Simulation summary

Formula	Symmetry	System	Theory	Result	experimental value
Y2Ga2AlInN6	P1	(001)-plane biaxial strain: +1.6%	HSE06@PBE	calculated band gap 3.03 eV	-
GeSi2O6	C2	under uniaxial strain of -1.2% in the [100] direction	PBE+D3(BJ)	electron effective mass 0.68 electron masses	-
pyrite cobalt disulphide	-	-	PBE	magnetic moment 0.30 μB per atom	saturation moment per atom 0.3033 μB (pyrite, single crystal, magnetometry)
Ga2SbAs	P3m1	(0001)-plane biaxial strain: +2%	PET-MAD-S 1.6 (machine-learned potential)	energy relative to the unstrained cell 7.853 meV/atom; mean in-plane stress, positive in tension 2.391 GPa	-